| Compound | Symmetry | Method | Remark | net spin moment [μB per atom] | measured |
|---|---|---|---|---|---|
| PbGa4O7 | Pmn21 | r2SCAN meta-GGA | - | 0.00 | - |
| Fe3Ni3Pt2 | Pmmm | r2SCAN meta-GGA | - | 1.57 | - |
| Ni3Cu | I4/mmm | r2SCAN meta-GGA | - | 0.48 | - |
| monocalcium aluminate | P63 | r2SCAN meta-GGA | - | 0.00 | - |
| Cu6CrO8 | C2/m | r2SCAN+U | the magnetic order is undecided | 0.00 | - |
| TiTa5C6 | C2/m | r2SCAN meta-GGA | - | 0.00 | - |
| NaNbO2 | P63/mmc | r2SCAN meta-GGA | - | 0.00 | - |
| Ba10Gd4YCu15O35 | Pmmm | r2SCAN meta-GGA | - | 0.00 | - |
| TaVMo | Imma | r2SCAN meta-GGA | - | 0.00 | - |
| neodymium stannate | Fd-3m | r2SCAN meta-GGA | 4f moments left out | 0.00 | - |
| MnNi3Ga | C2/c | r2SCAN meta-GGA | - | 0.00 | - |
| Mg2VO4 | I41/amd | r2SCAN meta-GGA | the magnetic order is undecided | 0.14 | - |
| iron diantimonide | Pnnm | r2SCAN meta-GGA | - | 0.00 | - |
| Mn3GeN | I4/mcm | r2SCAN meta-GGA | - | 0.65 | saturation moment per atom 0.158 μB (T4 tetragonal, approximate, extrapolated to 0 K and infinite field) |
| wurtzite-stannite Cu2CdSiS4 | - | HSE06 hybrid DFT | - | 0.00 | - |
| KBaPS4 | Pnma | r2SCAN meta-GGA | - | 0.00 | - |
| Bi5Ir2O12 | C2/m | r2SCAN meta-GGA | - | 0.00 | - |
| RbSrBr3 | Cmcm | r2SCAN+rVV10 | - | 0.00 | - |
| LiMn(CO3)2 | P-1 | r2SCAN meta-GGA | - | 0.00 | - |
| VFeCoGe | F-43m | r2SCAN meta-GGA | - | 0.50 | VFeCoGe (alloy, Im-3m): saturation moment per atom 0.4481 μB (100 K, magnetization isotherm to 3 T) |
| AgMgFeF6 | P-31c | HSE06 hybrid DFT | the magnetic order is undecided | 0.00 | - |
| Ba2Bi2O5 | P21/c | r2SCAN meta-GGA | - | 0.00 | - |
| Ga2GeSe | I-42d | r2SCAN meta-GGA | - | 0.00 | - |
| Sc2TiN3 | C2/m | r2SCAN meta-GGA | - | 0.00 | - |